SevenNet-0 (machine-learned potential) gives the point defect C_P in tetragonal P2S6Zr (P42/m) (substitution level 1/8) a substitutional energy of 1.88 eV. HISS gives the (11-20) surface of Pt3Pd2Zn4 (P-3m1) (8.5 Å film) (remark: doubtful: it includes the strain energy of another functional's geometry) a surface energy per unit area of 1.47 J/m2. MACE-MPA-0 (machine-learned potential) predicts that monoclinic Ba5Mg (C2/m) (remark: without LO-TO splitting) has a highest phonon wavenumber at q = 0 (without LO–TO splitting) of 144 cm-1. DFT-r2SCAN predicts that a neutral Ti vacancy (14-fold site) in ScTi4Rh5 (P4/mmm) (40-atom cell) has a DOS near E_F (about ±0.4 eV) of 0.917 states/eV per atom. DFT-HSE06 predicts that the (001) face of monoclinic Mo8Ta2W (C2/m) (20.5 Å slab) (remark: doubtful: it includes the strain energy of another functional's geometry) has a surface energy per unit area of 3.67 J/m2. r2SCAN+rVV10 gives a sheet of CoSI (C2/m) (2 layers) a cleavage energy E_cl of 0.32 J/m2. DFT-HSE06 predicts that Si substituting for P (site 2 of 2) in Nb2AsP (C2) (1 in 9) has a calculated energy gap between occupied and unoccupied states of 0.000 eV. DFT-r2SCAN gives the point defect Hf_Ti in tetragonal RuTaTiW (P4mm) (substitution level 1/8) a unit-cell parameter a of 3.158 Å, a unit-cell parameter c of 6.372 Å, an average distance from the dopant site to its 8 nearest neighbors of 2.768 Å and a relative change in volume per atom of 0.967 %. DFT-r2SCAN predicts that the (101) face of tetragonal Ga4HfV2 (I4/mmm) (12.0 Å slab) has a calculated energy gap of 0.00 eV. As measured, bulk Ga4HfV2 (I4/mmm) has a band gap of 0 eV (a metal, no gap). DFT-HSE06 predicts that the (100) surface of MoIr2 (Pnma) (7.1 Å film) (remark: doubtful: it includes the strain energy of another functional's geometry) has a surface energy per unit area of 3.36 J/m2. TM predicts that orthorhombic SRO (C2221) has a DOS near E_F (about ±0.4 eV) of 0.595 states/eV per atom. DFT-r2SCAN gives the point defect Ba_Ra in cubic O6OsRa2Y (Fm-3m) (substitution level 1/8) (remark: not the ground state) a unit-cell parameter a of 8.450 Å, an average distance from the dopant site to its 12 nearest neighbors of 2.972 Å and a relative change in volume per atom of -0.399 %. DFT-r2SCAN gives rhombohedral N5TiZr4 (R-3m) a DOS near E_F (about ±0.4 eV) of 0.348 states/eV per atom. MACE-MPA-0 (machine-learned potential) predicts that monoclinic La8O3Pd2SSe2 (C2/m) has a cell volume per atom of 23.4 A^3/atom. DFT-r2SCAN gives Mg2CuAs2O8 (P-1) a maximum site-projected spin moment of 0.700 Bohr magnetons. r2SCAN+rVV10 gives the (10-10) surface of MgCu5 (R32) (6.5 Å film) a surface energy per unit area of 1.79 J/m2. r2SCAN+SOC predicts that the (110) surface of MgRhCuSn (F-43m) (8.9 Å film) (remark: doubtful: it includes the strain energy of another functional's geometry) has a surface energy per unit area of 0.96 J/m2. DFT-PBEsol gives the (010) face of orthorhombic CuLa2Sn6 (Amm2) (8.9 Å slab) a work function Φ of 3.95 eV. DFT-PBEsol predicts that the (10-10) face of hexagonal B6V2W (P6/mmm) (13.6 Å slab) (remark: doubtful) has a DOS near E_F (about ±0.2 eV) of 0.416 states/eV per atom. DFT-PBEsol predicts that hexagonal As3Rh6SbSr (P-6m2) has a DOS near E_F (about ±0.4 eV) of 0.497 states/eV per atom. DFT-r2SCAN predicts that the neutral point defect V_Te in tetragonal Hg4SeTe4Zn (I-4) (supercell size: 30 atoms, reference: pure elements) has an E_f of 1.46 eV. DFT (LDA) predicts that a slab cut parallel to the (10-10) plane of Ca2In6Mg (slab thickness of about 11 Å, indexed in the ordered cell, In atoms nearest the surface replaced with Tl) has a DOS near E_F (about ±0.2 eV) of 0.429 states/eV per atom. DFT-r2SCAN gives monoclinic Fe3Ni2Pd2Pt2 (Cm) an E_f of -0.19 eV atom⁻¹. PET-OMAD-S (machine-learned potential) predicts that the neutral point defect Al_Rh (site 3 of 5) in tetragonal AlCuRh14 (P4/mmm) (supercell size: 32 atoms, reference: pure elements) has an E_f of -1.60 eV. vdW-DF-C09 gives the point defect P_O (2-fold site) in shcherbinaite (vanadium pentoxide) (substitution level 1/20) (remark: doubtful: it includes the strain energy of another functional's geometry) a substitutional energy of 5.78 eV. DFT-PBEsol predicts that tetragonal Cd2HgMgSe4 (I-42m) has a bulk modulus B_0 of 51 GPa. DFT-r2SCAN gives the point defect Mn_Cr in orthorhombic CrPt5 (Amm2) (substitution level 1/6) (remark: doubtful) a substitutional energy of -0.74 eV. DFT-r2SCAN predicts that the point defect Sc_Nb in monoclinic Nb2O8TaV (P2/m) (substitution level 1/4) has a DOS near E_F (about ±0.4 eV) of 0.240 states/eV per atom, a spin polarisation near the Fermi level of 66.77 %, a total spin moment per cell of 5.993 Bohr magnetons and a maximum site-projected spin moment of 1.817 Bohr magnetons. DFT-HSE06 gives hexagonal ClHOSr (P63mc) a unit-cell parameter a of 4.157 Å, a unit-cell parameter c of 10.03 Å, a crystal density of 3.099 g/cc, an average nearest-neighbor distance of 1.814 Å and a shortest interatomic distance d_min of 0.963 Å. DFT-PBEsol predicts that the neutral point defect P_i in trigonal In3P2Sb (P3m1) (calculated in a cell of 48 atoms) (remark: doubtful: the moment doesn't fit the electron count, so bands are partly filled on this k-mesh) has a total spin moment per cell of 0.556 Bohr magnetons and a maximum site-projected spin moment of 0.128 Bohr magnetons. DFT-HSE06 predicts that the (11-20) surface of HfPo (P63/mmc) (5.6 Å film) has a work function Φ of 3.60 eV. HSEsol predicts that the neutral point defect V_C (next to 3 Hf and 3 Mo) in triclinic C3Hf2Mo2 (P-1) (calculated in a cell of 35 atoms) has a DOS near E_F (about ±0.4 eV) of 0.337 states/eV per atom.